- rutile GeO2 in P42/mnm, at 6 GPa: PBEsol+D3(BJ) lowest ω_opt(Γ) (< 0 if imaginary) 120.3 cm⁻¹
- Cd2Zn3SeTe4 in R3m, no. 160, uniaxial [1-100] strain of -2.4%: PBEsol lattice parameter a 4.283 Å, c-axis lattice parameter 53.75 Å, mass density 5.796 g cm⁻³, average nearest-neighbor distance 2.625 Å, shortest Zn–X distance (X in the first shell) 2.619 Å, largest Zn–ligand distance in the first coordination shell 2.645 Å
- 4H-ZnS in P63mc, started as P63mc: PBE atomic volume 20.2 Å^3/atom; vs expt.: volume = 19.81 Å³/atom (4-layer polytype, diffraction)
- InGaAsP in I212121: PBEsol lattice parameter a 5.746 Å, unit-cell edge length b 5.749 Å, c-axis lattice parameter 11.58 Å, mass density 5.043 g cm⁻³, average nearest-neighbor distance 2.443 Å
- RuFeBr6, 2D sheet, -1.6% equibiaxial in-plane strain: PBEsol (remark: doubtful) average nearest-neighbor distance 2.472 Å, separation of the outermost nuclei along the surface normal 2.862 Å, shortest Br–X distance (X in the first shell) 2.466 Å, largest Br–ligand distance in the first coordination shell 2.507 Å
- InGaZnO4 in R3m, no. 160, uniaxial [11-20] strain of -1%: PBEsol lattice parameter a 3.320 Å, c-axis lattice parameter 25.87 Å, mass density 6.379 g cm⁻³, average nearest-neighbor distance 1.983 Å, shortest Ga–X distance (X in the first shell) 1.908 Å, largest Ga–ligand distance in the first coordination shell 1.977 Å; vs expt.: InGaZnO4 (R-3m): density = 6.1 g/cm³ (single crystal, epitaxial film, X-ray reflectivity)
- MoP in P-6m2, no. 187, uniaxial [0001] strain of -0.8%: PET-OMAD-S (machine-learned potential) atomic volume 14.1 Å^3/atom; vs expt.: unstrained MoP (P-6m2): volume = 14.35 Å³/atom (diffraction)
- HfCoNi2Si4 in Pm, no. 6, at p = 10 GPa: PBEsol atomic volume 12.2 Å^3/atom
- TaGeC2 in P3m1, no. 156, P3m1 ordered phase, 12% dissimilar pairs: r2SCAN atomic volume 13.0 Å^3/atom
- TiVO4 in I-4m2, no. 119: r2SCAN N(E) within ~0.2 eV of EF 0.546 states/eV per atom, DOS spin polarization near EF 99.99 %, maximum local spin moment 1.056 μ_B
- GaBPSb in Pmm2, no. 25: PBEsol E_f 0.11 eV/atom
- K2Na2OI2 in I4/mmm, no. 139, shear strain of +5.4% between the [100] and [001] directions: r2SCAN+rVV10 energy relative to the unstrained structure 1.722 meV atom⁻¹, σ_shear 0.344 GPa
- W4Se5S3 in Cm, no. 8: PBE+D3(BJ) lattice parameter a 25.77 Å, unit-cell edge length b 3.232 Å, c-axis lattice parameter 5.587 Å, mass density 8.946 g cm⁻³, average nearest-neighbor distance 2.458 Å, conventional unit cell angle β 101.9 °
- ScMn6Sn6 in P6/mmm, spins alternating (10-11) planes: PBE N(E) within ~0.4 eV of EF 0.829 states/eV per atom, maximum local spin moment 3.171 μ_B; vs expt.: ScMn6Sn6 (P6/mmm): ordered moment = 2.15 μB (powder, for Mn, 2 K, neutron diffraction)
- InI, sheet: PW91 ionisation energy 4.92 eV
- ZrSe2, sheet: PBEsol ionisation energy 5.53 eV
- ScZnAlC2 in P-4m2, no. 115, at p = 8 GPa: PBEsol lattice parameter a 3.589 Å, c-axis lattice parameter 4.841 Å, mass density 4.295 g cm⁻³, average nearest-neighbor distance 2.164 Å, shortest Al–X distance (X in the first shell) 2.162 Å, largest Al–ligand distance in the first coordination shell 2.421 Å
- Be5Fe2Al4 in C2/m, no. 12, (001) plane strained biaxially by -1.2%: PET-OMat-S (machine-learned potential) energy relative to the unstrained structure 3.179 meV atom⁻¹, mean in-plane normal stress in the tension-positive convention -3.775 GPa
- WO3 in P4/nmm, no. 129: r2SCAN atomic volume 14.0 Å^3/atom; vs expt.: volume = 13.83 Å³/atom (diffraction)
- LiBiO3 in R-3: PBE+D3 computed direct gap Eg,dir 1.131 eV; vs expt.: LiBiO3 (Pccn): optical gap = 1.63 eV (diffuse reflectance)
- ZnGeN2 in P3m1, no. 156: PET-OMat-S (machine-learned potential) lowest ω_opt(Γ) (< 0 if imaginary) 121.7 cm⁻¹
- Pt2PdNiSi4 in Pm, no. 6, uniaxial [001] strain of +2%: PBE largest Ni–ligand distance in the first coordination shell 2.912 Å, average lateral strain -0.680 %
- Sc2Ge2Te5 in P-3m1, no. 164, (0001) plane strained biaxially by +1.2%: rev-vdW-DF2 energy relative to the unstrained structure 1.988 meV atom⁻¹, mean in-plane normal stress in the tension-positive convention 0.954 GPa
- InAlP2 in R3m, no. 160, (0001) plane strained biaxially by -1%: PBE lattice parameter a 4.009 Å, c-axis lattice parameter 80.00 Å, mass density 3.646 g cm⁻³, average nearest-neighbor distance 2.436 Å, shortest In–X distance (X in the first shell) 2.513 Å, largest In–ligand distance in the first coordination shell 2.579 Å